{"compound": "ordered Hf0.5Ti0.5N", "space_group": "P4/mmm", "system": "at 5 GPa", "method": "PET-OMAD-S (machine-learned potential)", "volume [Å³ per atom]": 10}
{"compound": "rock salt niobium carbide", "space_group": "Fm-3m", "method": "SCAN", "volume [Å³ per atom]": 11, "experiment": "volume = 11.16 Å³/atom (diffraction)"}
{"compound": "Cd3Zn2S3Se2", "space_group": "R3m", "system": "-3% [1-100] uniaxial strain", "method": "PET-OMAD-S (machine-learned potential)", "volume [Å³ per atom]": 24}
{"compound": "Ga2AlAs3", "space_group": "Cm", "method": "DFT (PBEsol)", "volume [Å³ per atom]": 23}
{"compound": "MgSnO2", "space_group": "I4mm", "method": "SevenNet-l3i5+D3(BJ) (machine-learned potential)", "volume [Å³ per atom]": 17}
{"compound": "ordered Mg0.75Cd0.25", "space_group": "Pm-3m", "method": "DFT (PBEsol)", "volume [Å³ per atom]": 21}
{"compound": "ordered In0.5Ga0.5P", "space_group": "R-3m", "method": "DFT (PBE)", "volume [Å³ per atom]": 19}
{"compound": "ordered Hf0.6Zr0.4N", "space_group": "R-3m", "system": "+2% [1-100] uniaxial strain", "method": "PET-OMAD-S (machine-learned potential)", "volume [Å³ per atom]": 12}
{"compound": "silver selenide (Ag2Se)", "space_group": "Fm-3m", "method": "MACE-MPA-0 (machine-learned potential)", "volume [Å³ per atom]": 22, "experiment": "Ag2Se (P212121): volume = 19.80 Å³/atom (diffraction)"}
{"compound": "TaNiAl2", "space_group": "I4/mmm", "method": "DFT (r2SCAN)", "volume [Å³ per atom]": 14}
{"compound": "InTe", "space_group": "P63/mmc", "method": "MACE-MPA-0+D3(BJ) (machine-learned potential)", "volume [Å³ per atom]": 35, "experiment": "InTe (Fm-3m): volume = 29.22 Å³/atom (diffraction)"}
{"compound": "Y3GaAs4", "space_group": "P3m1", "system": "at 8 GPa", "method": "DFT (LDA)", "volume [Å³ per atom]": 25}
{"compound": "cupric oxide (CuO)", "space_group": "P42/mmc", "method": "DFT (PBEsol)", "volume [Å³ per atom]": 11, "experiment": "CuO (C2/c): volume = 9.85 Å³/atom (diffraction)"}
{"compound": "BaTiS3", "space_group": "P63/mmc", "method": "DFT (PBEsol)", "volume [Å³ per atom]": 22, "experiment": "volume = 22.92 Å³/atom (diffraction)"}
{"compound": "Hf2ZrSiO8", "space_group": "Pmm2", "method": "MACE-MPA-0 (machine-learned potential)", "volume [Å³ per atom]": 11}
{"compound": "purple plague (AuAl2)", "space_group": "Fm-3m", "method": "DFT (PBEsol)", "volume [Å³ per atom]": 18, "experiment": "volume = 18.00 Å³/atom (diffraction)"}
{"compound": "AuInCr4Se8", "space_group": "F-43m", "method": "MACE-MPA-0 (machine-learned potential)", "volume [Å³ per atom]": 23}
{"compound": "La2TiVS6", "space_group": "Fm-3m", "method": "SevenNet-l3i5 (machine-learned potential)", "volume [Å³ per atom]": 21}
{"compound": "Sr3HfTi2O9", "space_group": "Cmmm", "system": "at 2 GPa", "method": "PET-MAD-S 1.6 (machine-learned potential)", "volume [Å³ per atom]": 12}
{"compound": "Y6NiI10", "space_group": "P-1", "system": "+1.5% [001] uniaxial strain", "method": "PET-OMat-S (machine-learned potential)", "volume [Å³ per atom]": 39, "experiment": "unstrained Y6NiI10 (P-1): volume = 36.06 Å³/atom (293 K, diffraction)"}
{"compound": "FeGa3", "space_group": "P42/mnm", "system": "+1.2% biaxial strain in the (001) plane", "method": "DFT (PBEsol)", "volume [Å³ per atom]": 16, "experiment": "unstrained FeGa3 (P42/mnm): volume = 16.12 Å³/atom (diffraction)"}
{"compound": "HfFeB", "space_group": "P-62m", "method": "optB88-vdW", "volume [Å³ per atom]": 12}
{"compound": "Mo3ZrS8", "space_group": "P-6m2", "method": "DFT (LDA)", "volume [Å³ per atom]": 18}
{"compound": "HfTaC2", "space_group": "R-3m", "system": "-1.5% biaxial strain parallel to (0001)", "method": "TPSS", "volume [Å³ per atom]": 12}
{"compound": "Zr3GeO8", "space_group": "I-42m", "method": "MACE-MPA-0+D3(BJ) (machine-learned potential)", "volume [Å³ per atom]": 11, "experiment": "volume = 10.91 Å³/atom (diffraction)"}
{"compound": "YGa2", "space_group": "P6/mmm", "system": "+1.5% uniaxial strain along [0001]", "method": "DFT (LDA)", "volume [Å³ per atom]": 20, "experiment": "unstrained YGa2 (P6/mmm): volume = 21.10 Å³/atom (diffraction)"}
{"compound": "B1 silver chloride", "method": "MACE-MPA-0+D3(BJ) (machine-learned potential)", "volume [Å³ per atom]": 21, "experiment": "volume = 21.33 Å³/atom (diffraction)"}
{"compound": "GeSi5", "space_group": "Pm", "method": "GFN1-xTB (tight binding)", "volume [Å³ per atom]": 22}
{"compound": "VNF", "space_group": "Cmmm", "method": "MACE-MPA-0 (machine-learned potential)", "remark": "not the ground state", "volume [Å³ per atom]": 11}
{"compound": "InAuS3", "space_group": "C2/c", "method": "DFT (PBE)", "volume [Å³ per atom]": 23}
{"compound": "ordered Sn0.5Ge0.5As", "space_group": "P3m1", "method": "PBE+D3(BJ)", "volume [Å³ per atom]": 29}
{"compound": "Al2TaSbO8", "space_group": "P2", "method": "DFT (r2SCAN)", "volume [Å³ per atom]": 10}